DFT-PBEsol predicts that YScGa2O6 (No. 146) has a Voigt–Reuss–Hill shear modulus of 73.19 GPa, a VRH-averaged elastic modulus E of 193.3 GPa, a highest Γ-point phonon frequency of the simulation cell of 661.2 1/cm, a mixing energy relative to YGaO3 and ScGaO3 in the R32 structure of -12.87 meV/atom, an isotropic Poisson ratio (VRH) of 0.321 and an aggregate compressional wave velocity VP of 7.117 km s⁻¹. SevenNet-l3i5+D3(BJ) (machine-learned potential) predicts that a sheet of In6Te3Se2S (Cm) (2 layers) has an energy of cleavage of 0.41 J/m². DFT-PBEsol predicts that the (100) facet of Ga2AlP3 (No. 119) (7.7 Å film) has a VBM depth below vacuum of 5.50 eV. AM05 predicts that In incorporated on the Ir sublattice (In_Ir) in pyrite iridium oxide (1 in 8) (remark: doubtful: it includes the strain energy of another functional's geometry) has a substitution energy of -1.35 eV. DFT-PBE predicts that PtSSe (No. 11) has a theoretical electronic band gap of 0.00 eV. DFT-PBE predicts that LiPt (No. 187) (remark: doubtful) has a density of electronic states g(E) within roughly 0.2 eV on either side of the Fermi level of 0.310 states/eV per atom. MS2 gives Cr substituting for Ni (4-fold site) in LaNi2As2 (Cmme) (1 in 12) (remark: doubtful: it includes the strain energy of another functional's geometry) a substitution energy of 0.97 eV. DFT-PBEsol gives ilmenite-type zinc metastannate (No. 148) a crystal density of 6.729 g cm⁻³, an average nearest-neighbour interatomic distance of 2.033 Å, a cell parameter a of 5.315 Å, a cell parameter along the c axis of 14.04 Å and an average distance from Zn to its 6 nearest neighbors of 2.157 Å. In the lab, it shows a = 5.284, c = 14.091 Å (ilmenite, powder X-ray diffraction). DFT-PBE gives the (010) facet of Ni2GeSi (No. 11) (3.4 Å film) a work function φ of 4.54 eV. PET-OMAD-S (machine-learned potential) gives GeSn3 (No. 160) an atomic volume of 31.7 Å³/atom. DFT-PBE gives the (010) facet of Sb2SeTe2 (No. 6) (10.5 Å film) an electron affinity χ of 4.55 eV. vdW-DF predicts that BaPbTiSnO6 (No. 44) has an atomic volume of 15.9 Å³/atom. DFT-PBE gives N substituting for O (site 5 of 5) in Ba2TiSnO6 (Pmm2) (1 in 24) a M_tot per cell of 1 Bohr magnetons. DFT-PBEsol gives a two-dimensional crystal of orthorhombic germanium monosulfide (No. 62) (1 layer) a VBM depth below vacuum of 4.99 eV. In experiments on GeS (orthorhombic (GeS-type, Pnma)), the ionisation energy is 5.7 eV (photoemission). DFT-PBE gives Pb incorporated on the Ag sublattice (Pb_Ag) (next to 6 Br) in Ag4Br3Cl (No. 221) (1 in 16) (remark: doubtful) a substitution energy of 0.02 eV. DFT-PBEsol gives C14 SrMg2 (No. 194) a density of electronic states g(E) within roughly 0.4 eV on either side of the Fermi level of 0.735 states/eV per atom. revPBE+D3(BJ) predicts that AlGaPAs (No. 8) has an atomic volume of 21.1 Å³/atom. DFT (LDA) predicts that chromium(III) chloride (CrCl3) (No. 153) has a largest local magnetic moment (spin contribution) of 2.633 Bohr magnetons. As measured, it has an ordered moment of 2.82 μB (for Cr, 4.2 K). DFT-PBE predicts that the (101) surface of L10 MnGa (P4/mmm) (8.7 Å film) has a work function φ of 4.52 eV. PET-OMAD-S (machine-learned potential) predicts that TiWSi4 (No. 38) has an atomic volume of 13.8 Å³/atom. PET-MAD-S 1.6 (machine-learned potential) predicts that IrPtCu2Al8 (No. 89) has a bulk elastic modulus of 124 GPa. DFT-PBE gives Mg2SnSiN4 (No. 82) a directionally averaged hole effective mass (harmonic mean) of 1.087 mₑ, a Voigt–Reuss–Hill shear modulus of 77.57 GPa, a VRH-averaged elastic modulus E of 197.4 GPa, an elastic constant C11 of 218.5 GPa and an elastic constant C12 of 95.91 GPa. DFT-r2SCAN gives Sr3CaMg8 (No. 156) (remark: doubtful: it includes the strain energy of another functional's geometry) a mixing energy relative to SrMg2 and CaMg2 in the P63/mmc structure of 3.014 meV/atom. DFT-PBEsol gives the (100) facet of RuPb2 (No. 136) (16.8 Å film) a work function φ of 3.96 eV. PBE+D3(BJ) predicts that Bi2SSeTe (No. 160) has a theoretical minimum direct band gap of 0.206 eV. MACE-MPA-0 (machine-learned potential) gives In6C3Te2S (Cm) a Voigt–Reuss–Hill shear modulus of 16.23 GPa, a VRH-averaged elastic modulus E of 41.86 GPa, a highest Γ-point phonon frequency of the simulation cell of 447.2 1/cm and a mixing energy relative to In2CTe and In2CS in the R3m structure of 5.148 meV/atom. DFT-PBEsol predicts that a neutral As-on-P antisite (As_P) (site 3 of 3) in Al6P5As (No. 115) (48-atom cell, from the pure elements) has an energy of formation of 0.32 eV. PET-OMat-S (machine-learned potential) gives Ti5NbC3N3 (No. 8) a bulk elastic modulus of 257 GPa. DFT-PBE gives Cd2Zn2SnGe3O12 (No. 146) an atomic volume of 11.8 Å³/atom. PBE+D3(BJ) predicts that the (110) facet of β-gallium oxide (12.0 Å film) has a theoretical minimum direct band gap of 1.800 eV. When bulk Ga2O3 (β, C2/m) is measured, the smallest direct gap is 4.9 eV (ARPES). PET-OMAD-S (machine-learned potential) gives KSi3P3 (Pnma) a formation enthalpy of -0.27 eV atom⁻¹. RPBE predicts that the (110) facet of gallium arsenide (GaAs) (12.2 Å film) has an electron affinity χ of 4.04 eV. Measurements on it find an electron affinity of 4.07 eV (single crystal, (110) face, photoelectric threshold minus gap).